[DFT-PBEsol] Mg2LaNbO6 (space group Fm-3m): ΔH_f = -2.1 eV/atom
[PBE+U] PbFeTaO5 (space group C2/c): a = 7.169 Å, lattice parameter b = 9.443 Å, unit cell dimension c = 7.656 Å, β angle of the conventional unit cell = 115.2 deg
[DFT-PBEsol] ordered Mg0.25Zn0.75S (space group Cm): volume per atom = 20 A^3/atom
[DFT-PBE] Pt3PdGeSi3 (space group Pm), +1.6% equibiaxial strain in (001), other strain components zero: near-Fermi-level density of states (DOS, window half-width ≈ 0.2 eV) = 0.267 states/eV per atom, strain energy E_s = 8.283 meV per atom, average of the two in-plane principal stresses (tension taken as positive) = 5.079 GPa
[DFT-r2SCAN] Na9Pb4 (space group Cmcm): near-Fermi-level density of states (DOS, window half-width ≈ 0.4 eV) = 0.272 states/eV per atom
[GLLB-SC] Ta3VO10 (space group Pm), (001) plane strained biaxially by +1% (remark: doubtful): directionally averaged hole effective mass (harmonic mean) = 3.711 m₀
[DFT-PBEsol] In3Ga2AlSb6 (space group Cm), (001) plane strained biaxially by +1.5%: strain energy E_s = 4.091 meV per atom, average of the two in-plane principal stresses (tension taken as positive) = 1.390 GPa
[DFT-PBEsol] HgMg2SeTe2 (space group P3m1), (0001) plane strained biaxially by +1.2%: lowest zone-center optical phonon frequency (negative if imaginary) = 23.79 1/cm
[DFT-r2SCAN] Mn2CuAl (space group Pmmm) (remark: doubtful: it includes the strain energy of another functional's geometry): ΔH_f = -0.1 eV/atom
[PET-OMAD-S (machine-learned potential)] MgPbSSe (space group R3m) (remark: without LO-TO splitting): ω_max(Γ) = 232 1/cm
[DFT (LDA)] Ti4CN3 (space group C2/m), (010) plane strained biaxially by +2%: calculated bandgap = 0.0 eV
[PET-OMat-S (machine-learned potential)] NaSmNi4Si2 (space group P-6m2): ΔH_f = -0.4 eV/atom
[PBEsol+D3(BJ)] BaCaC2O6 (space group R-3m) (remark: without LO-TO splitting): ω_max(Γ) = 1475 1/cm; vs lab value: BaCaC2O6 (P21/m): highest zone-centre phonon 1511 cm⁻¹ (295 K, Raman scattering)
[MACE-MPA-0 (machine-learned potential)] In2Sc4BN7 (space group Imm2) (remark: without LO-TO splitting): ω_max(Γ) = 622 1/cm
[DFT-r2SCAN] manganese dibromide (space group C2/m), under 4.5 GPa: net magnetization = 0.0 μ_B/atom
[PBE+D3(BJ)] Mo4Se5Te3 (space group Pm) (remark: doubtful): conduction-band effective mass = 0.69 m₀
[PBE0@PBE] dialuminum triselenide (space group R3), (0001) plane strained biaxially by +1.5%: calculated minimum direct band gap = 2.610 eV; vs lab value: unstrained Al2Se3 (defect wurtzite, P63mc): band gap 3.1 eV (300 K)
[r2SCAN+rVV10] stannous sulfide (space group P63mc) (remark: doubtful: it relaxed to a cell whose proportions differ from the given one's by over 8%): lowest zone-center optical phonon frequency (negative if imaginary) = 38.06 1/cm
[DFT-PBEsol] ZnCdAl (space group P4mm), ε = -3% along [110], all other strain components zero: near-Fermi-level density of states (DOS, window half-width ≈ 0.2 eV) = 0.268 states/eV per atom, mean Fermi speed = 10.43 10⁵ m/s, strain energy E_s = 6.787 meV per atom, applied uniaxial stress (σ > 0 for tension) = -4.022 GPa
[DFT (LDA)] nitrate of soda (space group R32), [1-100], [0001] shear strain component = +6.75%: relative permittivity ε_r (electronic contribution, averaged over directions) = 2.388, orientationally averaged refractive index in the long-wavelength limit = 1.545; vs lab value: unstrained NaNO3 (nitratine, R-3c): refractive index 1.5 (at 589 nm, mean refractive index)
[DFT-PBEsol] ordered Ga0.5Al0.5N (space group Cm): conduction-band effective mass = 0.24 m₀
[DFT-PBE] ordered ZnSe0.5Te0.5 (space group R3m), (0001) plane strained biaxially by -1%: strain energy E_s = 1.901 meV per atom, average of the two in-plane principal stresses (tension taken as positive) = -1.047 GPa
[MACE-MPA-0 (machine-learned potential)] NaLiTaNbO6 (space group R3): ΔH_f = -2.7 eV/atom
[DFT-PBEsol] WIrAl3 (space group I4mm): near-Fermi-level density of states (DOS, window half-width ≈ 0.2 eV) = 0.703 states/eV per atom
[r2SCAN+rVV10] TiNb2CN2 (space group P3m1): near-Fermi-level density of states (DOS, window half-width ≈ 0.2 eV) = 0.444 states/eV per atom
[RPBE] ordered Sn0.5Ge0.25Si0.25 (space group R3m): polycrystalline transverse sound velocity = 2.293 km/s, Θ_D (elastic) = 243.1 K
[DFT-PBEsol] ScTaB2 (space group Pmn21), -0.75% uniaxial deformation along [010]: a = 3.139 Å, lattice parameter b = 6.383 Å, unit cell dimension c = 4.712 Å, mass density = 8.707 g cm⁻³, mean nearest-neighbour distance = 2.139 Å, shortest Ta nearest-neighbour distance = 2.375 Å
[revPBE] V2CSi (space group R-3m): ΔH_f = -0.4 eV/atom
[DFT-PBE] Cd6SSe5 (space group P3m1): ΔH_f = -0.6 eV/atom
[DFT-PBEsol] Ni2PdIn3 (space group Cmmm), under 3 GPa: near-Fermi-level density of states (DOS, window half-width ≈ 0.2 eV) = 0.478 states/eV per atom
[DFT (LDA)] ZrTi2Cd2Sn2 (space group Fmmm): near-Fermi-level density of states (DOS, window half-width ≈ 0.2 eV) = 0.742 states/eV per atom
[MACE-MPA-0 (machine-learned potential)] Ca2CdZn2O5 (space group R3m): c44 = 11.29 GPa, VRH Poisson's ratio = 0.398, isotropic aggregate V_P = 5.101 km/s, polycrystalline transverse sound velocity = 2.097 km/s, Θ_D (elastic) = 282.8 K